First-principles data

compound & symmetry & system & theory & result & measured \\
\hline
Hf2Ba3O7 & No. 139 & - & r2SCAN, harmonic & r2SCAN-calculated lowest optical vibrational frequency at Γ (minus sign for imaginary modes) 64 cm^-1; max. phonon frequency at q = 0 (r2SCAN, without NAC) 673 cm^-1; min. cell-doubling phonon freq. (r2SCAN, imaginary as negative) 33 cm^-1; largest-magnitude imaginary frequency in the r2SCAN phonon spectrum (shown as negative, 0 if none) 0 cm^-1; ω_max (r2SCAN) 798 cm^-1; ⟨ωph⟩ (r2SCAN) 264 cm^-1 & - \\
Ru6Zr5Mg & No. 71 & - & r2SCAN, harmonic & r2SCAN-calculated lowest optical vibrational frequency at Γ (minus sign for imaginary modes) 116 cm^-1; max. phonon frequency at q = 0 (r2SCAN, without NAC) 294 cm^-1; min. cell-doubling phonon freq. (r2SCAN, imaginary as negative) 66 cm^-1; largest-magnitude imaginary frequency in the r2SCAN phonon spectrum (shown as negative, 0 if none) 0 cm^-1; ω_max (r2SCAN) 310 cm^-1; ⟨ωph⟩ (r2SCAN) 180 cm^-1 & - \\
Ru2Tb5Te2 & No. 64 & - & r2SCAN, harmonic & r2SCAN-calculated lowest optical vibrational frequency at Γ (minus sign for imaginary modes) 16 cm^-1; max. phonon frequency at q = 0 (r2SCAN, without NAC) 155 cm^-1; min. cell-doubling phonon freq. (r2SCAN, imaginary as negative) -9 cm^-1; largest-magnitude imaginary frequency in the r2SCAN phonon spectrum (shown as negative, 0 if none) -9 cm^-1; ω_max (r2SCAN) 175 cm^-1 & - \\
PbSc2S & No. 166 & - & r2SCAN, harmonic & r2SCAN-calculated lowest optical vibrational frequency at Γ (minus sign for imaginary modes) 76 cm^-1; max. phonon frequency at q = 0 (r2SCAN, without NAC) 353 cm^-1; min. cell-doubling phonon freq. (r2SCAN, imaginary as negative) 43 cm^-1; largest-magnitude imaginary frequency in the r2SCAN phonon spectrum (shown as negative, 0 if none) 0 cm^-1; ω_max (r2SCAN) 360 cm^-1; ⟨ωph⟩ (r2SCAN) 185 cm^-1 & - \\
MoSc3N4 & No. 13 & - & harmonic phonons (r2SCAN, with PBEsol+U's Born charges) & r2SCAN-calculated lowest optical vibrational frequency at Γ (minus sign for imaginary modes) 47 cm^-1; max. phonon frequency at q = 0 (r2SCAN, without NAC) 640 cm^-1; min. cell-doubling phonon freq. (r2SCAN, imaginary as negative) -10 cm^-1; largest-magnitude imaginary frequency in the r2SCAN phonon spectrum (shown as negative, 0 if none) -10 cm^-1; ω_max (r2SCAN) 661 cm^-1 & - \\
Lu2C3N6 & No. 167 & - & r2SCAN, harmonic & r2SCAN-calculated lowest optical vibrational frequency at Γ (minus sign for imaginary modes) 52 cm^-1; max. phonon frequency at q = 0 (r2SCAN, without NAC) 2273 cm^-1; min. cell-doubling phonon freq. (r2SCAN, imaginary as negative) 35 cm^-1; largest-magnitude imaginary frequency in the r2SCAN phonon spectrum (shown as negative, 0 if none) 0 cm^-1; ω_max (r2SCAN) 2273 cm^-1; ⟨ωph⟩ (r2SCAN) 581 cm^-1 & highest zone-centre phonon = 2080 cm⁻¹ (infrared) \\
SnPtO4 & No. 109 & - & r2SCAN, harmonic & r2SCAN-calculated lowest optical vibrational frequency at Γ (minus sign for imaginary modes) 48 cm^-1; max. phonon frequency at q = 0 (r2SCAN, without NAC) 787 cm^-1; min. cell-doubling phonon freq. (r2SCAN, imaginary as negative) 79 cm^-1; largest-magnitude imaginary frequency in the r2SCAN phonon spectrum (shown as negative, 0 if none) 0 cm^-1; ω_max (r2SCAN) 788 cm^-1; ⟨ωph⟩ (r2SCAN) 399 cm^-1 & - \\
LaAgOTe & P4/nmm & element: Ag & r2SCAN, harmonic & r2SCAN-calculated lowest optical vibrational frequency at Γ (minus sign for imaginary modes) 47 cm^-1; max. phonon frequency at q = 0 (r2SCAN, without NAC) 406 cm^-1; min. cell-doubling phonon freq. (r2SCAN, imaginary as negative) 31 cm^-1; largest-magnitude imaginary frequency in the r2SCAN phonon spectrum (shown as negative, 0 if none) 0 cm^-1; ω_max (r2SCAN) 498 cm^-1; ⟨ωph⟩ (r2SCAN) 160 cm^-1 & - \\